DFT results

compound & space group & case & functional & calculated band gap [eV] & experiment \\
\hline
potassium aurate (KAuO2) & Cmcm & (001) biaxial strain, ε∥ = +1.5%, ε⊥ = 0 & DSH & 5.25 & - \\
Ga4AlBN6 & R3 & uniaxial [0001] strain of +2%, laterally clamped & DFT-PBEsol & 2.46 & - \\
InGa3P3Sb & R3m & ε_biax = -0.5% in the (0001) plane & r²SCANh & 0.51 & - \\
Cd3S2Se & Imm2 & - & evGW0@PBEsol & 1.69 & - \\
cesium oxide (Cs2O) & Fm-3m & - & PBE0-1/3 & 4.13 & Cs2O (R-3m): band gap = 2.0 eV (approximate) \\
magnesium germanium nitride (MgGeN2) & I-42d & - & HSE06@PBE & 3.89 & MgGeN2 (Pna21): band gap = 4.28 eV (film, optical transmittance) \\
α-SnS & Pnma & at 1 GPa & r²SCAN+rVV10 & 0.87 & SnS (orthorhombic (GeS-type, Pnma)) at ambient pressure: band gap = 1.16 eV (single crystal, 20 K, x-polarised optical absorption) \\
RbBeAs & P-6m2 & - & WC & 0.48 & - \\
sodium metaborate (NaBO2) & Cmc2_1 & uniaxially strained by -3% along [010] & DD-RSH-CAM & 9.30 & - \\
SnGe2SiO8 & Cmmm & - & DFT-HSE06 & 3.89 & - \\
Na4AgCl5 & R-3m & - & DFT (LDA) & 2.88 & - \\
Mg6SeS5 & P-62m & - & HSEsol & 4.14 & - \\